1. PtCoCu2Al6 (space group P3m1): GAM density of states within about 0.2 eV of the Fermi energy 0.242 states/eV per atom
2. chalcopyrite silver gallium selenide (space group I-42d, No. 122): rSCAN atomic volume 24.8 A^3/atom [expt.: volume = 24.42 Å³/atom (diffraction)]
3. Hg4MnSe4Te (space group I-4): DFT (LDA) density of states within about 0.2 eV of the Fermi energy 0.070 states/eV per atom, near-E_F spin polarization 55.23 %, largest on-site spin moment 3.992 μ_B, magnetocrystalline anisotropy energy (positive for an easy axis) -0.005 meV atom⁻¹, K_MCA (> 0 for an easy axis) -0.028 MJ/m³, M_orb for the most magnetic atomic species 0.022 μ_B
4. rhombohedral MgHg2ZnSe4 (space group R3m, No. 160): DFT-PBEsol elastic stiffness c44 13.71 GPa, ν_H 0.362, longitudinal sound velocity v_l (polycrystalline) 3.412 km s⁻¹, transverse elastic wave velocity in the polycrystal 1.587 km s⁻¹, elastic Debye temperature θ_D 178.3 K
5. CaSnN2 (space group Pmmn): PET-OMat-S (machine-learned potential) Voigt–Reuss–Hill shear modulus 43.62 GPa, Young's modulus (Voigt–Reuss–Hill average) 112.7 GPa, ν_H 0.291, longitudinal sound velocity v_l (polycrystalline) 5.494 km s⁻¹, transverse elastic wave velocity in the polycrystal 2.982 km s⁻¹, elastic Debye temperature θ_D 394.7 K
6. rhombohedral AlSBr (space group R3m, No. 160): G0W0+BSE E_b^exc of the direct-exciton ground state 0.406 eV, E_X (lowest bright state) 4.503 eV, RI at 589 nm (incl. excitons) 1.981
7. urea phase IV (CH4N2O): TASK hole effective mass (harmonic mean over directions) 3.163 m_0
8. SeOCl2 (space group P21/m), at 0.5 GPa: BLYP+D3 atomic volume 22.5 A^3/atom